DFT results

We ran PBE+D3 on Cd2HgMg2S5(11-20) (R3m, No. 160) (8.2-Å-thick slab) and found that its ionization energy is 5.85 eV.
We ran r2SCAN meta-GGA on GeSn(11-20) (R-3m, No. 166) (8.6 Å film with H-terminated surfaces) and found that its ionization energy is 4.62 eV.
When ilmenite KO3Sb(10-11) (18.2-Å-thick slab) is calculated with r2SCAN+D3(BJ), the ionization energy is 5.02 eV.
When the (11-20) surface of CaCd2As2 (P-3m1) (8.7 Å film) is calculated with DFT (PBEsol), the ionization energy is 4.25 eV.
When a free-standing 2D crystal of BiSb3Te6 (Pm, No. 6) (1-layer slab) is calculated with PBE+D3, the ionization energy is 5.02 eV.
When Al2InN3(11-20) (P3m1, No. 156) (9.8-Å-thick slab) is calculated with PBE+D3, the ionization energy is 5.13 eV.
We ran rev-vdW-DF2 on a sheet of ZrSSe (P-3m1) (2 layers) and found that its ionization energy is 6.02 eV.
Experimentally, CuI (F-43m) has an ionisation energy of 5.2 eV. When beta-CuI(10-10) (P6_3mc, No. 186) (14.5-Å-thick slab) is calculated with rev-vdW-DF2, the ionization energy is 4.80 eV.
When the (010) surface of In3PAsSb (Cm) (4.4 Å film) is calculated with HSE06 hybrid DFT, the ionization energy is 5.48 eV.
When a sheet of Ga3Te2Se is calculated with HSE06 hybrid DFT, the ionization energy is 5.55 eV.
We ran DFT (PBEsol) on GaInN2(010) (Cm, No. 8) (8.4-Å-thick slab) and found that its ionization energy is 5.53 eV.
When GeSe (orthorhombic layered, Pnma) is measured, the ionisation energy is 5.48 eV (XPS). We ran r2SCAN meta-GGA on a free-standing 2D crystal of alpha-GeSe (Pnma, No. 62) (4 layers thick) and found that its ionization energy is 4.73 eV.
We ran PW91 on the (100) surface of In2BAs3 (Imm2) (5.9 Å film) and found that its ionization energy is 4.81 eV.
We ran r2SCAN meta-GGA on the (11-20) surface of Al2PAs (R3m) (17.7 Å film) and found that its ionization energy is 5.75 eV.
We ran WC on CdS2Zn(11-20) (R3m, No. 160) (6.0-Å-thick slab) and found that its ionization energy is 5.84 eV.
We ran SCAN on CdSb-type AsZn(010) (11.0-Å-thick slab) and found that its ionization energy is 4.94 eV.
When Al2O3(11-20) (R3m, No. 160) (6.0-Å-thick slab) is calculated with HSE06@PBE, the ionization energy is 7.98 eV.
In experiments on MoS2 (2H monolayer, P63/mmc), the ionisation energy is 6.02 eV (monolayer, UPS). When a free-standing 2D crystal of rhombohedral MoS2 (4 layers thick) is calculated with PBE+D3(BJ) (remark: doubtful), the ionization energy is 5.05 eV.
When a free-standing 2D crystal of HgO4S is calculated with HSE06@PBE, the ionization energy is 8.69 eV.
When the (010) surface of InAl2AsBi2 (Cm) (4.5 Å film) is calculated with r2SCAN meta-GGA, the ionization energy is 4.99 eV.
When AlInSb2(11-20) (R3m, No. 160) (4.5-Å-thick slab) is calculated with MS2, the ionization energy is 5.15 eV.
We ran PBE+D3(BJ) on a free-standing 2D crystal of AgCuI2 (P2_1/m, No. 11) (1-layer slab) and found that its ionization energy is 5.01 eV.
When As2GaIn2Sb(100) (Imm2, No. 44) (8.6-Å-thick slab) is calculated with HSE03, the ionization energy is 5.13 eV.
When a free-standing 2D crystal of Hf4S4Se3Te is calculated with DFT (PBE) (remark: doubtful), the ionization energy is 5.54 eV.
We ran DFT (PBE) on baddeleyite-type HfO2(001) (10.3-Å-thick slab) and found that its ionization energy is 7.12 eV.
We ran PBE0@PBE on AlGaN2(11-20) (P3m1, No. 156) (7.9-Å-thick slab) and found that its ionization energy is 6.96 eV.
When a free-standing 2D crystal of InSb3Se4Te2 is calculated with SCAN (remark: doubtful), the ionization energy is 5.50 eV.
Experimentally, O2Si (amorphous) has an ionisation energy of 9.4 eV. We ran HSE06@PBE on α-cristobalite O2Si(001) (P4_32_12, No. 96) (15.5-Å-thick slab) and found that its ionization energy is 9.28 eV.
Experiment gives S2W (R3m) an ionisation energy of 5.74 eV (film, 1 layer). We ran DFT (PBE) on a free-standing 2D crystal of S2W (P6_3/mmc, No. 194) (2 layers thick) and found that its ionization energy is 5.28 eV.
We ran r2SCAN meta-GGA on a sheet of As2Te3 and found that its ionization energy is 5.08 eV.
When Al2AsBP2(100) (Imm2, No. 44) (9.2-Å-thick slab) is calculated with PBE+D3(BJ), the ionization energy is 5.50 eV.
We ran PBE+D3(BJ) on a free-standing 2D crystal of S3TeW2 (Pmn2_1, No. 31) (1-layer slab) (remark: doubtful) and found that its ionization energy is 5.77 eV.